First-principles data

Compound  Space group  System  Functional  Average volume per atom [Å³/atom]  experimental value
L12 Pt3Ga  Pm-3m  -  PET-MAD-S 1.6 (machine-learned potential)  15  Pt3Ga (P4/mbm): volume 14.76 Å³/atom (diffraction)
ordered Sc0.5Al0.5N  R-3m  -  PET-OMat-S+D3(BJ) (machine-learned potential)  10  -
Cd2FeNi3O8  R-3m  -  PBE+U  12  -
Ba2ZrPbO6  P4/mmm  -  PET-MAD-S 1.6 (machine-learned potential)  15  -
AuAlSn2  P-3m1  -  WC  23  -
zinc-blende ZnSe  F-43m  +1% biaxial strain in the (111) plane  PBE  24  unstrained ZnSe (F-43m): volume 22.76 Å³/atom (diffraction)
ordered Ge0.5Si0.5O2  C2221  -  MACE-MPA-0 (machine-learned potential)  16  -
rock-salt HfC  Fm-3m  +1.5% biaxial strain in the (110) plane  r2SCAN  13  -
HgCd2S3  P63mc  -  Stillinger-Weber (force field)  25  -
zinc-blende GaN  F-43m  -1.2% biaxial strain in the (110) plane  PW91  12  unstrained GaN (P63mc): volume 11.52 Å³/atom (diffraction)
Cd2ZnS2Se  Imm2  +3% uniaxial strain along [100]  Stillinger-Weber (force field)  24  -
YB6  Pm-3m  -  PET-MAD-S 1.6 (machine-learned potential)  10  -